Simulation summary

Within DFT-PBE, LaNiBN (P4/nmm) (+3% (100) biaxial strain) is found to have a cell volume per atom of 13.5 Å³ per atom. Experiment gives unstrained LaNiBN (P4/nmm) a volume of 13.29 Å³/atom (diffraction).
Within DFT (LDA), In$_4$PbTe$_3$ (I4/mcm) is found to have a cell volume per atom of 28.7 Å³ per atom.
Within DFT-PBE, rock salt manganous sulfide (under an applied pressure of 3 GPa) (remark: not the ground state) is found to have a cell volume per atom of 15.7 Å³ per atom. When MnS (Fm-3m) at ambient pressure is measured, the volume is 17.82 Å³/atom (diffraction).
Mg2CdO3 (Immm) (+1.5% biaxial strain in the (001) plane) was studied in optB88-vdW, where its cell volume per atom equals 11.4 Å³ per atom.
Be7HgSe6Te2 (Amm2) was studied in PET-OMAD-S (machine-learned potential), where its cell volume per atom equals 19.4 Å³ per atom.
Within DFT-PBEsol, γ-CuBr (F-43m) (+1% uniaxial strain along [111]) is found to have a cell volume per atom of 21.8 Å³ per atom. As measured, unstrained CuBr (F-43m) has a volume of 23.03 Å³/atom (diffraction).
cubic rubidium trifluorozincate (+2% (110) biaxial strain) was studied in DFT-PBEsol, where its cell volume per atom equals 14.2 Å³ per atom. As measured, unstrained RbZnF3 (P63/mmc) has a volume of 14.50 Å³/atom (diffraction).
Cr3Si-type Ti$_3$Hg was studied in WC, where its cell volume per atom equals 16.9 Å³ per atom. Experiment gives it a volume of 17.44 Å³/atom (diffraction).
oxygen (P3$_2$21) was studied in rev-vdW-DF2, where its cell volume per atom equals 12.0 Å³ per atom.
Ba2ScNbO6 (P4/mmm) (-1% biaxial strain in the (001) plane) was studied in DFT-PBEsol, where its cell volume per atom equals 13.6 Å³ per atom.
cadmoselite (cadmium(II) selenide) was studied in MACE-MPA-0 (machine-learned potential), where its cell volume per atom equals 30.3 Å³ per atom. Experimentally, CdSe (P63mc) has a volume of 28.05 Å³/atom (diffraction).
TaNbO$_5$ (Pm) (+1.2% (001) biaxial strain) was studied in DFT-PBEsol, where its cell volume per atom equals 14.0 Å³ per atom.
Sr$_3$Hg (Fm$\bar{3}$m) was studied in PBE+D3, where its cell volume per atom equals 39.0 Å³ per atom.
Within SCAN, In$_6$NP$_2$As$_3$ (P3m1) is found to have a cell volume per atom of 25.1 Å³ per atom.
Within SevenNet-l3i5 (machine-learned potential), beta-Ta (P42/mnm) (-1% uniaxial strain along [001]) is found to have a cell volume per atom of 18.7 Å³ per atom. Experiment gives unstrained Ta (P-421m) a volume of 18.34 Å³/atom (diffraction).
ordered PbS$_{0.375}$Se$_{0.625}$ (C2/m) was studied in DFT-PBE, where its cell volume per atom equals 28.8 Å³ per atom.
LaBiAl2O6 (P42/mcm) (at 16 GPa) was studied in DFT-PBEsol, where its cell volume per atom equals 10.0 Å³ per atom.
In$_4$P$_2$AsSb (P$\bar{4}$m2) (under an applied pressure of 6 GPa) was studied in DFT-PBEsol, where its cell volume per atom equals 25.9 Å³ per atom.
Within DFT-PBEsol, Cu$_2$NiSn (Pm) (+1% uniaxial deformation along [100]) is found to have a cell volume per atom of 13.3 Å³ per atom. As measured, unstrained Cu2NiSn (Fm-3m) has a volume of 13.26 Å³/atom (diffraction).
hexagonal mercury monoxide (+0.75% uniaxial deformation along [1$\bar{1}$00]) was studied in PBEsol+D3(BJ)-ATM, where its cell volume per atom equals 15.7 Å³ per atom. Experiment gives unstrained HgO (Imm2) a volume of 16.13 Å³/atom (diffraction).
Within DFT-PBEsol, beta-MnO2 (P42/mnm) is found to have a cell volume per atom of 9.0 Å³ per atom. As measured, it has a volume of 9.25 Å³/atom (diffraction).
Within PET-OMat-S (machine-learned potential), GaPSe4 (I-4) (-3.6% biaxial strain in the (001) plane) is found to have a cell volume per atom of 27.2 Å³ per atom.
Within DFT-PBEsol, PdZnAl (F-43m) is found to have a cell volume per atom of 16.8 Å³ per atom.
cubic perovskite calcium zirconium trioxide (under an applied pressure of 6 GPa) was studied in DFT (r2SCAN), where its cell volume per atom equals 13.4 Å³ per atom. Experiment gives CaZrO3 (Pm-3m) at ambient pressure a volume of 12.99 Å³/atom (diffraction).